According to r2SCAN meta-GGA, Mn2Rh5SnB2 (#127) has a volume of 13.3 A^3/atom.
According to r2SCAN+rVV10, C12H34Cl2N4O2P2Pt (#2) has a volume of 9.2 A^3/atom.
At the r2SCAN+rVV10 level, Tl2PuSnTe4 (#10) shows a volume of 34.1 A^3/atom.
According to r2SCAN meta-GGA, InGa7Sn2 (#65) has a volume of 22.5 A^3/atom.
According to r2SCAN+rVV10, Cs2PaCl6 (#225) has a volume of 32.6 A^3/atom.
At the r2SCAN meta-GGA level, ScCoCuIn (#216) shows a volume of 16.0 A^3/atom.
At the r2SCAN+U level, CuMn2O4 (#74) shows a volume of 10.7 A^3/atom. As measured, CuMn2O4 (Fd-3m) has a volume of 10.25 Å³/atom (diffraction).
According to r2SCAN+rVV10, C13H9ClCu2N4 (#2) has a volume of 10.6 A^3/atom.
According to r2SCAN+rVV10, Ba2SiS4 (P21/c) has a volume of 26.6 A^3/atom.
At the r2SCAN+U level, Li4MnCl6F (I-4m2) shows a volume of 21.6 A^3/atom.
According to r2SCAN+rVV10, K2CaYbSb2 (P-4m2) has a volume of 37.9 A^3/atom.
According to r2SCAN meta-GGA, YTaRh2 (#123) has a volume of 18.2 A^3/atom.